DFT (PBEsol) predicts that Al6NP4As (No. 156) (at 2 GPa) has an onset of strong absorption (10 per μm) of 3.237 eV, a reflectance at 589 nm of 28.61 %, a refractive index at 589 nm of 3.293, an extinction coefficient at 589 nm of 0.141, a refractive index at 193 nm of 1.548 and an extinction coefficient at 193 nm of 2.736.
DFT-LDA predicts that C18H10Cl2 (No. 2) (at 6 GPa) has a hole mass (harmonic mean over directions) of 1.718 m_e.
PET-MAD-S 1.6 (machine-learned potential) gives Ag2CuAlSe4 (No. 82) (remark: without LO-TO splitting) a highest zone-center phonon of 345 cm⁻¹.
LDA+SOC predicts that Sr2ZrPt3Sb4 (No. 115) has a volume of 23 Å³ per atom.
r2SCAN meta-GGA gives zinc-blende NbN (F-43m) (at 1.5 GPa) a volume of 13 Å³ per atom. As measured, NbN (Fm-3m) at ambient pressure has a volume of 10.57 Å³/atom (diffraction).
LAK gives Ba2HfTaO6 (P4/mmm) (-1% biaxial strain in the (110) plane) a density of states within about 0.2 eV of the Fermi level of 0.246 states/eV per atom.
vdW-DF-cx gives ZrSeTe (No. 12) (+1.6% uniaxial strain along [010]) a density of states within about 0.2 eV of the Fermi level of 0.111 states/eV per atom.
PBEsol+D3(BJ) predicts that a two-dimensional crystal of Tl3Ga3Se4Te2 (remark: doubtful) has an electron affinity of 4.4 eV.
RPA@r²SCAN gives AgYF4 (No. 123) a formation energy of -3.3 eV per atom.
DFT (PBEsol) gives Ca2Ga2O5 (No. 46) a median energy of the optical transitions of 8.706 eV.
MACE-MPA-0 (machine-learned potential) gives Ti12CO3N2 (Cmm2) (at 10 GPa) a volume of 12 Å³ per atom.
r²SCAN+D3(BJ) gives phosphorus pentoxide (No. 194) a volume of 14 Å³ per atom. When P2O5 (Pnma) is measured, the volume is 11.69 Å³/atom (diffraction).